| formula | space group | system | method | remark | result | experiment |
|---|---|---|---|---|---|---|
| AlBN2 | Cm | +1% biaxial strain in the (010) plane | rev-vdW-DF2 | - | a-axis lattice constant 11.45 Å; b-axis length 2.670 Å; unit-cell parameter c 4.959 Å; mass density 3.058 g/cc; mean nearest-neighbour distance 1.598 Å; shortest Al nearest-neighbour distance 1.880 Å | - |
| tetragonal Na2GeMoN4 | No. 82 | - | PET-OMat-S+D3(BJ) (machine-learned potential) | - | GH 41.97 GPa; E_Hill 107.8 GPa; elastic modulus C11 143.3 GPa; elastic modulus C12 40.81 GPa; elastic modulus C13 68.64 GPa; elastic modulus C33 110.0 GPa | - |
| orthorhombic ScAlTa2O8 | No. 65 | - | AM05 | doubtful: it includes the strain energy of another functional's geometry | heat of formation -2.96 eV per atom | - |
| tetragonal TaRuCoAl | No. 99 | - | PET-OMat-S (machine-learned potential) | - | volume per atom 14.1 Å³/atom | - |
| Sr2AsBr | R-3m | +3.6% biaxial strain in the (0001) plane, other dimensions held | GGA-PBEsol | - | wavenumber of the lowest-lying optical phonon at the Brillouin zone centre (negative if imaginary) 49.39 cm⁻¹ | - |
| thortveitite (Sc2Si2O7) | - | at 6 GPa | r²SCAN | - | volume per atom 11.2 Å³/atom | Sc2Si2O7 (C2/m) at ambient pressure: volume 11.47 Å³/atom (diffraction) |
| MgGe2 | R-3m | - | GGA-PBEsol | - | density of states within about 0.2 eV of the Fermi energy 0.265 states/eV per atom; ⟨vF⟩ 7.922 10⁵ m/s; GH 28.51 GPa; E_Hill 73.16 GPa; elastic modulus C11 103.4 GPa; elastic modulus C12 32.49 GPa | - |
| rhombohedral Zn2Al3GaO8 | No. 166 | - | GGA-PBEsol | - | K0 198 GPa | - |
| hexagonal MnPd5 | No. 189 | +2.25% shear, axes [1-100] and [11-20] | HSE06 | not the ground state | computed Eg 0.00 eV | - |
| trigonal Cd4Zn2Se5Te | No. 156 | - | PET-OMat-S (machine-learned potential) | without LO-TO splitting | ω_max(Γ) 208 cm⁻¹ | - |
| monoclinic VAg4 | No. 12 | - | HSE06 | - | net spin moment 0.00 μ_B/atom | - |
| orthorhombic Cs2Li4PSb | No. 25 | - | PBEsol+D4 | - | computed Eg 0.75 eV | - |